- Ir3V (Pm-3m): PBEsol+DMFT largest lasting moment of a d shell in the paramagnet 0.147 μB, largest instantaneous moment of a d shell 1.818 μB, mass enhancement of the quasiparticles 1.092
- Sn4SiGe5 (Imm2), -1% biaxial strain in the (010) plane: MACE-MPA-0 (machine-learned potential) energy relative to the unstrained cell 1.448 meV/atom, mean in-plane stress, positive in tension -0.852 GPa
- SiTe (P6_3/mmc): r2SCAN-L (remark: doubtful: it includes the strain energy of another functional's geometry) energy relative to the Cmc21 structure 405.6 meV/atom
- AlYCl6 (C2): vdW-DF-cx formation energy -2.1 eV per atom
- Ga2S2Se (Cc), (001) biaxial strain, ε = -3%: PBEsol calculated smallest direct gap 1.606 eV
- rock-salt ScSe: HSE06 density of states within about 0.2 eV of the Fermi level 0.481 states/eV per atom, mean Fermi velocity 8.369 10⁵ m/s
- Pr2LiSe3H (Immm): PBEsol formation energy -1.4 eV per atom
- CuNiSrSi (P-6m2): rev-vdW-DF2 density of states within about 0.2 eV of the Fermi level 0.483 states/eV per atom
- InSbS3 (Pmn21): DSH calculated band gap 1.6 eV
- PbZnAs2 (R3m): PBEsol (remark: metallic, and in good metals electrons carry most of the heat; the lattice part leaves out scattering by electrons, so may be too high) lowest optical phonon at the zone centre (negative if imaginary) 34.42 cm⁻¹, mean lattice thermal conductivity at 300 K 8.923 W/(m K), lattice thermal conductivity across the c axis at 300 K 10.53 W/(m K), mean lattice thermal conductivity at 300 K with a single isotope of each element 9.019 W/(m K)
- ZnSiO3 ilmenite: rigid-ion Morse (force field) volume 9 Å³ per atom [measured: ZnSiO3 (C2/c): volume = 11.05 Å³/atom (diffraction)]
- AgNiBa2N (P4/mmm): SOGGA lowest optical phonon at the zone centre (negative if imaginary) 34.33 cm⁻¹
- Sn2CsF5 (I4/mmm): WC (remark: without LO-TO splitting) highest zone-center phonon frequency 268 cm⁻¹
- B2PAs (P-4m2), -0.75% biaxial strain in the (100) plane: HSE06 volume 12 Å³ per atom
- NiAuP (P4/nmm): PET-OMat-S (machine-learned potential) (remark: without LO-TO splitting) highest zone-center phonon frequency 329 cm⁻¹
- CaAs2 (P2_1/m): HSEsol volume 22 Å³ per atom